Calculated properties

PBEsol+DMFT at 600 K with a fixed double counting, paramagnetic predicts that CoLaSi (No. 129) (double counting: fixed, bands: pbesol, kelvin: 600) has a DMFT spectral gap in the paramagnetic state of 0.0 eV, a correlation-induced mass enhancement calculated with DMFT of 1.58, a γ_DMFT per f.u. of 11.4 mJ/(mol K²), a largest long-lived local moment of the paramagnet along a single axis from dynamical mean-field theory of 0.32 μB and a largest unscreened (instantaneous) local moment along one axis within DMFT of 1.43 μB.
r²SCAN+rVV10 predicts that MgIBr (No. 156) has a crystallographic density Dx of 4.21 g cm⁻³, an energy relative to competing phases of 25 meV/atom and a crystal binding energy relative to isolated atoms of 3.03 eV atom⁻¹.
r2SCAN predicts that VCr4CuS8(001) surface (No. 51) has an electron work function of 5.44 eV.
r2SCAN predicts that Li3B4H15 (No. 1) has a crystallographic density Dx of 0.72 g cm⁻³, an energy relative to competing phases of 34 meV/atom and a crystal binding energy relative to isolated atoms of 3.23 eV atom⁻¹.
r²SCANh predicts that Ti2ON2 (No. 12) has a calculated bandgap of 1.45 eV.
r²SCAN+rVV10 gives TiCuSbS4 (No. 31) a volume per atom of 20.0 Å^3/atom.
r2SCAN gives MoGe3P5 (No. 2) a volume per atom of 18.2 Å^3/atom.
r²SCAN+U gives MnF2 (No. 187) a volume per atom of 15.4 Å^3/atom. In experiments on MnF2 (P42/mnm), the volume is 13.10 Å³/atom (diffraction).
r²SCAN+rVV10 gives beta-NaFeO2-type InLiSe2 a net magnetic moment μ of 0.00 μ_B/atom.
r²SCAN+rVV10 gives GaNiYS4 (No. 91) a maximum local magnetic moment of 1.40 μB, a magnetization of 0.00 T and an energy gain of the FM state over the most stable alternative spin configuration of -25.2 meV per magnetic atom.
r2SCAN gives NaScTe2 (P-3m1) a formation energy per atom of -1.41 eV atom⁻¹.
r2SCAN predicts that TiMnAs (Pnma) has an elastic shear modulus of 83 GPa and a Young's modulus of 200 GPa.
r²SCAN+U gives NiCr2ZrO6 (P21/c) a maximum local magnetic moment of 2.41 μB, a magnetization of 0.00 T and an energy gain of the FM state over the most stable alternative spin configuration of -29.1 meV per magnetic atom.
r2SCAN predicts that CuMoCa2 (No. 10) has a crystallographic density Dx of 3.64 g cm⁻³, an energy relative to competing phases of 99 meV/atom, a crystal binding energy relative to isolated atoms of 3.39 eV atom⁻¹ and a D(EF) of 0.67 per eV per atom.
r²SCAN+rVV10 gives RuPoBr6 (P-31m) a crystallographic density Dx of 5.32 g cm⁻³, an energy relative to competing phases of 57 meV/atom and a crystal binding energy relative to isolated atoms of 2.65 eV atom⁻¹.
r²SCAN+rVV10 gives Al3YSe6 (No. 1) a crystallographic density Dx of 4.13 g cm⁻³, an energy relative to competing phases of 72 meV/atom and a crystal binding energy relative to isolated atoms of 4.40 eV atom⁻¹.